Calculated properties

1. Cu2BN (R3m): DFT-r2SCAN √⟨v_F²⟩ 8.97 10⁵ m/s, a-axis plasma frequency 6.62 eV, ωp (E ∥ b) 6.62 eV, plasma energy along the c direction 1.57 eV
2. MgTe (Fm-3m): QSGW with the vertex quasiparticle band gap from QSGW including vertex corrections 1.64 eV, minimum direct band gap from QSGW with vertex corrections 3.51 eV; vs measured: MgTe (F-43m): band gap = 3.6 eV; MgTe (phase not stated): band gap = 3.6 eV
3. NaMgBr3 (R-3): DFT-HSE06 theoretical VBM–CBM gap 5.46 eV
4. PbInSeI (R3m): r²SCAN+rVV10 calculated density 6.43 g cm⁻³, energy relative to competing phases 57 meV atom⁻¹, crystal binding energy relative to isolated atoms 3.01 eV atom⁻¹
5. NbCd4 (I4/mmm): DFT-r2SCAN magnetic moment 0.00 μ_B/atom
6. Y3Se4 (C2/m): r²SCAN+rVV10 spin polarization of the current (negative for minority spin) 0.00 %, √⟨v_F²⟩ 6.24 10⁵ m/s, ωp,min over all directions 2.79 eV, ρλ product 30.4 10⁻¹⁶ Ω m², ρλ along the best axis 22.3 10⁻¹⁶ Ω m², worst-axis ρλ product 39.1 10⁻¹⁶ Ω m²
7. Lu6BeI12 (R-3): DFT-r2SCAN formation energy from the elements -1.29 eV atom⁻¹
8. Sr2PtIn2As3 (P-6m2), (10-13) surface: DFT-r2SCAN E_surf 0.75 J m⁻²
9. Mg2ThSiN4 (P3121): DD-RSH-CAM with spin-orbit coupling theoretical VBM–CBM gap 3.91 eV
10. NaCoAs (P4/nmm): DFT-r2SCAN ρλ product 19.6 10⁻¹⁶ Ω m², ρλ along the best axis 14.7 10⁻¹⁶ Ω m², worst-axis ρλ product 60.3 10⁻¹⁶ Ω m², spin polarization of the current (negative for minority spin) 0.00 %
11. (110) TiSb2O5 surface (C2/c): r²SCAN+rVV10 ionization potential (IP) 6.47 eV
12. CaFeF5 (C2/c): r²SCAN+U formation energy from the elements -3.32 eV atom⁻¹
13. Sc6SeO12 (R-3): Boltzmann equation in the hybrid HSE06 ratio of coherences' conductivity κC to total lattice thermal conductivity at 300 K (Boltzmann equation, HSE06) 11.43 %, κph anisotropy ratio (max/min, 300 K, HSE06-BTE) 1.26, smallest principal value of the HSE06 BTE lattice thermal conductivity tensor at 300 K 5.45 W/m-K, mean relative phonon linewidth at 300 K (BTE, HSE06) 2.05 %, average lattice thermal conductivity at 300 K (HSE06) 5.9 W/m-K
14. (001) LiGeNbO5 surface (P21/c): r²SCAN+rVV10 E_surf 1.15 J m⁻²
15. (110) CaCdO2 surface (P4/mmm): DFT-r2SCAN E_surf 0.76 J m⁻²
16. Pd7Zn3 (P4/mmm): DFT (LDA) compression modulus 203 GPa
17. LiZn2InS4 (I-42m): DFT-r2SCAN magnetic moment 0.00 μ_B/atom
18. Zn5Ga4Al (P4/mmm): DFT-r2SCAN theoretical VBM–CBM gap 0.00 eV
19. BeSiB2O6 (Fdd2): DFT-r2SCAN modulus of elasticity in shear 115 GPa, Young's modulus of elasticity 279 GPa
20. Be2B2O5 (Imm2): HSEsol theoretical smallest direct gap 7.61 eV, calculated density 3.19 g cm⁻³, energy relative to competing phases 125 meV atom⁻¹
21. rocksalt TmN: r²SCAN+rVV10 calculated density 11.15 g cm⁻³; vs measured: density = 10.84 g/cm³ (cubic, theoretical density)
22. PbCu2O2 (C2/c), temperature: 300: r²SCAN+U r2SCAN+U Boltzmann-transport lattice thermal conductivity κl along the highest-κ direction at 300 K 2.89 W/m-K, average lattice thermal conductivity of the isotopically pure crystal at 300 K (BTE, r2SCAN+U) 2.53 W/m-K, 4-phonon to total scattering rate ratio τ_4ph⁻¹/τ_tot⁻¹ for heat-carrying modes (phonon BTE, r2SCAN+U, 300 K) 24.2 %, thermal-conductivity-weighted median phonon mean free path Λ50 at 300 K (Boltzmann transport, r2SCAN with Hubbard U) 18.0 nm, BTE-calculated LTC along the a axis at 300 K using r2SCAN+U 2.80 W/m-K, lattice contribution to the thermal conductivity along b at 300 K (Peierls–Boltzmann equation, r2SCAN with a Hubbard U correction) 2.35 W/m-K
23. Cs2RbCuSiTe4 (Cm): DFT-r2SCAN magnetic moment 0.00 μ_B/atom
24. (210) RuRhAl2 surface (Fm-3m): DFT-PBEsol E_surf 2.86 J m⁻²